DFT results

crystal	symmetry	case	theory	remark	result	measured
PdNiAg2	Pmmm	-	PBE	-	lattice parameter a 2.800 Å; lattice constant b 3.938 Å; cell parameter along the c axis 5.592 Å; D$_{calc}$ 10.26 g/cm^3; average distance from each atom to its closest neighbor 2.744 Å; shortest center-to-vertex distance in the Ag coordination polyhedron 2.705 Å	-
WMoS$_4$	P$\bar{6}$m2	+1.5% biaxial strain in the (0001) plane	PBE+D3(BJ)	-	m$_e$* 0.64 m0	-
Cr$_3$MnSi$_4$	R3	-	PBEsol	-	magnetic moment 0.3 μ_B/atom	-
Ge$_2$O$_3$H$_2$	R$\bar{3}$	-	rev-vdW-DF2	-	harmonic average of the effective mass of holes over crystal directions 2.694 m0	-
As$_2$Sb$_2$S$_3$Te$_2$Se	-	two-dimensional (2D) nanosheet	AM05	-	harmonic average of the effective mass of holes over crystal directions 0.266 m0	-
Fe$_4$MnO$_8$	C2/m	-	PBE+U	-	magnetic moment 0.2 μ_B/atom	-
RbCuAlN$_2$	P$\bar{4}$m2	-0.5% biaxial strain in the (001) plane	PBE	doubtful	perpendicular strain ε$_⊥$ along the (001) normal 0.381 %	-
GeSnS$_2$Se$_2$	P3m1	-	optB88-vdW	-	theoretical lowest direct bandgap 0.797 eV	-
L12-ordered Cu$_3$Ag	-	-	TPSS	-	electronic density of states near the Fermi level (within about 0.2 eV) 0.279 states/eV per atom	-
HfW$_3$S$_4$O$_4$	Cmmm	-	LDA	-	E$_{form}$ -1.7 eV/atom	-
molybdenum ditelluride (MoTe$_2$)	-	two-dimensional (2D) nanosheet, +2.4% uniaxial strain along a shortest lattice vector	PBE	-	lowest Γ-point phonon frequency excluding acoustic modes (imaginary reported as negative) 108.4 cm^-1	-
Al$_2$GeSiO$_7$	Cm	-	PBE	-	theoretical lowest direct bandgap 3.595 eV	-
Mg$_2$LaNi$_9$	R$\bar{3}$m	-	PBE	-	V/N 14 Å3/atom	-
NbReSi	P$\bar{6}$2m	-	LDA	-	electronic density of states near the Fermi level (within about 0.2 eV) 0.698 states/eV per atom	-
InGa$_2$SbAs$_2$	P3m1	-	LDA	-	stiffness matrix element C44 29.19 GPa; polycrystalline Poisson's ratio ν (Hill average) 0.276; hardness (Vickers, empirical estimate) 4.916 GPa; aggregate compressional wave velocity V$_P$ 4.336 km/s; polycrystalline shear wave velocity 2.413 km/s; Debye temperature derived from elastic moduli 269.9 K	-
Zn$_3$HgTe$_4$	P6$_3$mc	-	PBEsol	without LO-TO splitting	maximum zone-center phonon frequency (no LO-TO splitting) 182 cm^-1	-
LiHTaNbO$_6$	R3	-	LDA	doubtful	m$_e$* 1.91 m0	-
tetragonal BaO2	I4/mmm	-	LAK	-	V/N 17 Å3/atom	volume = 16.52 Å³/atom (diffraction)
TaNb$_3$P$_4$	C2	-1% uniaxial strain along [100]	PBEsol	-	longest center-to-vertex distance in the P coordination polyhedron 2.527 Å; mean strain normal to the load axis 0.272 %	-
dhcp magnesium	-	-	revTPSS	-	V/N 23 Å3/atom	-
W$_2$SeTe$_3$	P3m1	+2.4% biaxial strain in the (0001) plane	rVV10	-	lowest Γ-point phonon frequency excluding acoustic modes (imaginary reported as negative) 20.36 cm^-1	-
tetragonal CoNiC2	P4/mmm	-	LDA	-	E$_{form}$ 1.3 eV/atom	-
B2 ScAg	-	-	r2SCAN	-	electronic density of states near the Fermi level (within about 0.2 eV) 0.709 states/eV per atom; mean magnitude of the group velocity on the Fermi surface 5.288 10⁵ m/s	-
cubic zirconium oxysulfide	-	-	PET-OMat-S+D3(BJ) (machine-learned potential)	-	bulk modulus 137 GPa	-
hexagonal LuFeO$_3$	P6$_3$cm	-0.8% uniaxial strain along [0001]	PBE	-	magnetic moment 0.8 μ_B/atom	unstrained LuFeO3 (orthoferrite, Pnma): saturation moment per atom = 0.0108 μB (in a saturating field, weak ferromagnetic moment of canted antiferromagnet)
Cd$_4$HfSnO$_8$	P2/m	at 7.5 GPa	r2SCAN	-	lattice parameter a 5.523 Å; lattice constant b 3.173 Å; cell parameter along the c axis 9.841 Å; D$_{calc}$ 8.425 g/cm^3; average distance from each atom to its closest neighbor 2.112 Å; shortest center-to-vertex distance in the Cd coordination polyhedron 2.228 Å	-
BaSnZr$_2$O$_6$	P4/mmm	-	GLLB-SC	doubtful	harmonic average of the effective mass of holes over crystal directions 1.058 m0	-
AuAg$_9$InSn	Pm	-	r2SCAN	-	electronic density of states near the Fermi level (within about 0.4 eV) 0.279 states/eV per atom	-
CoAl$_3$	P4/mmm	+0.8% biaxial strain in the (001) plane	MEAM (force field)	-	V/N 14 Å3/atom	-
PbSc$_2$ZrO$_6$	R32	-	PBE	-	V/N 13 Å3/atom	-
TiSnS$_4$	-	two-dimensional (2D) nanosheet	RPBE	doubtful: the gap is so narrow that the bands may be crossed or inverted	theoretical lowest direct bandgap 0.693 eV	-
Sr$_2$HfZrO$_6$	Pmm2	-	r2SCAN	doubtful	theoretical band gap E$_g$ 4.0 eV	-